With HSE06, we obtain for tetragonal LiZnAs (lithium zinc arsenide) (P4/nmm, #129) a calculated smallest valence-to-conduction band gap at the same k-point of 1.686 eV. As measured, LiZnAs (F-43m) has a band gap of 1.51 eV (300 K, optical absorption edge).

With r2SCAN, we obtain for monoclinic TiSiP2 (Pm, #6) a density of states within about 0.2 eV of the Fermi energy of 0.057 states/eV per atom.

Calculations on TlO3Cl (R3m) with PBEsol yield an atomic volume of 17.1 Å^3/atom.

Calculations on Y3Pt2NiGa3 (P-62m) with PBEsol yield a calculated VBM–CBM gap of 0.00 eV.

Calculations on trigonal Mn2YO6 (P-31m, #162) with r2SCAN yield a lowest optical-branch frequency at the BZ center (negative for an imaginary mode) of 154.7 cm-1.

With PBEsol, we obtain for fluorite calcium fluoride (remark: doubtful: two programs disagree under PBEsol) a κl,avg (300 K) of 9.535 W/mK and an average lattice thermal conductivity of the isotopically pure crystal at 300 K of 9.582 W/mK. In experiments on CaF2 (Fm-3m), the thermal conductivity is 9.2 W/(m K) (295 K).

With r2SCAN, we obtain for tetragonal BeK2GeTe4 (I-4, #82) (+3% biaxial strain in the (001) plane) a static k value of 12.7.

With PBEsol+D3(BJ), we obtain for monoclinic Mg4S2SeTe (Pm, #6) a formation energy from the elements of -1.25 eV per atom.

With HSE03, we obtain for rhombohedral BiLi2CsBr6 (R-3, #148) a calculated smallest valence-to-conduction band gap at the same k-point of 4.098 eV.

Calculations on tetragonal CoAl (cobalt aluminide) (P4/mmm, #123) with PBEsol yield a calculated VBM–CBM gap of 0.00 eV. In the lab, CoAl (Pm-3m) shows a band gap of 0 eV (metallic, no gap).

With HISS, we obtain for monoclinic Pt4IrCo (C2/m, #12) (remark: doubtful) an atomic volume of 14.6 Å^3/atom.

With r2SCANh, we obtain for Mg3NbSbO8 (R3m) an excess enthalpy over a mechanical mixture of R-3m Mg3Sb2O8 and R-3m Mg3Nb2O8 of -0.787 meV per atom.

Calculations on hexagonal RuNiMo (P-6m2, #187) with HSE06 yield a ΘD (elastic) of 304.5 K.

Calculations on tetragonal W3Nb2Al (P4/mmm, #123) with HISS yield an atomic volume of 16.2 Å^3/atom.

Calculations on tetragonal ordered SrTe0.25Se0.75 (P4/mmm, #123) with PBEsol yield an atomic volume of 31.4 Å^3/atom.

Calculations on SrAcGaO4 (I4mm) with DD-RSH-CAM yield a calculated smallest valence-to-conduction band gap at the same k-point of 6.368 eV.